cubic IrPdCuAl (F-43m), -0.5% [110] uniaxial strain
functional: r2SCAN
remark: without LO-TO splitting
top zone-centre optical mode: 300 1/cm

monoclinic W2SnS3Se3 (Cm), (001) plane strained biaxially by -1.6%
functional: PET-OMat-S+D3(BJ) (machine-learned potential)
remark: without LO-TO splitting
top zone-centre optical mode: 356 1/cm

ScInN2 (R3m), -1.5% biaxial strain in the (0001) plane
functional: r2SCAN
remark: without LO-TO splitting
top zone-centre optical mode: 606 1/cm

trigonal NaLiTa2S4 (P-3m1)
functional: PBEsol
remark: without LO-TO splitting
top zone-centre optical mode: 431 1/cm

monoclinic AuGeAs2 (C2/m), (100) plane strained biaxially by +2%
functional: r2SCAN
remark: without LO-TO splitting
top zone-centre optical mode: 250 1/cm

KIF2 (P63/mmc), -3% biaxial strain in the (10-10) plane
functional: PBEsol
remark: without LO-TO splitting
top zone-centre optical mode: 477 1/cm

cubic Tl2LiYI6 (Fm-3m)
functional: SevenNet-0 (machine-learned potential)
remark: without LO-TO splitting
top zone-centre optical mode: 157 1/cm

Sc2Zr2Ag (I4/mmm)
functional: PBEsol
remark: without LO-TO splitting
top zone-centre optical mode: 195 1/cm

chalcopyrite ZnSiN2, (110) plane strained biaxially by -2%
functional: HSE06
remark: without LO-TO splitting
top zone-centre optical mode: 932 1/cm

orthorhombic Ba2Zn4Al2SiGe (Amm2), -0.75% [001] uniaxial strain
functional: r2SCAN
remark: without LO-TO splitting
top zone-centre optical mode: 330 1/cm

L12 Fe3Ga
functional: optB86b-vdW
remark: without LO-TO splitting
top zone-centre optical mode: 295 1/cm

monoclinic YNbO4 (P2/c)
functional: r²SCAN+D3(BJ)
remark: without LO-TO splitting
top zone-centre optical mode: 809 1/cm
observed: YNbO4 (M fergusonite (monoclinic), C2/c): highest zone-centre phonon 815 cm⁻¹ (powder, Raman-active modes only, Raman spectroscopy)

monoclinic Bi4SOSe2Cl4 (Cm), +4.5% [001] uniaxial strain
functional: rVV10
remark: without LO-TO splitting
top zone-centre optical mode: 419 1/cm

tetragonal SnP (I4mm)
functional: PET-OMAD-S (machine-learned potential)
remark: without LO-TO splitting
top zone-centre optical mode: 227 1/cm

tetragonal HfO2, (001) plane strained biaxially by -1.2%
functional: r2SCAN
remark: without LO-TO splitting
top zone-centre optical mode: 714 1/cm
observed: unstrained HfO2 (P21/c): highest zone-centre phonon 773 cm⁻¹ (Raman scattering)

orthorhombic MgScPt (Cmcm), (001) plane strained biaxially by -1.5%
functional: PBEsol
remark: without LO-TO splitting
top zone-centre optical mode: 376 1/cm

tetragonal HgAg2I4 (I-42m)
functional: PBEsol
remark: without LO-TO splitting
top zone-centre optical mode: 130 1/cm

monoclinic CuSbTe (C2/c)
functional: PET-OMat-S (machine-learned potential)
remark: without LO-TO splitting
top zone-centre optical mode: 199 1/cm

tetragonal Zr2SiGeO8 (I-4m2)
functional: PBEsol
remark: without LO-TO splitting
top zone-centre optical mode: 957 1/cm

monoclinic CsNaGe2H6 (Pm)
functional: PBEsol
remark: without LO-TO splitting
top zone-centre optical mode: 1789 1/cm

monoclinic Ag2CdGeTe2Se2 (C2)
functional: PET-OMAD-S (machine-learned potential)
remark: without LO-TO splitting
top zone-centre optical mode: 247 1/cm

tetragonal FePd (I41/amd), (001) plane strained biaxially by +1%
functional: PBEsol
remark: without LO-TO splitting
top zone-centre optical mode: 228 1/cm

monoclinic ZnSeF (C2), +2.4% biaxial strain parallel to (001), zero out-of-plane strain
functional: HSE06
remark: without LO-TO splitting
top zone-centre optical mode: 493 1/cm

tetragonal Ti2W (I4/mmm), +3% biaxial strain parallel to (001), zero out-of-plane strain
functional: EAM (force field)
remark: without LO-TO splitting
top zone-centre optical mode: 246 1/cm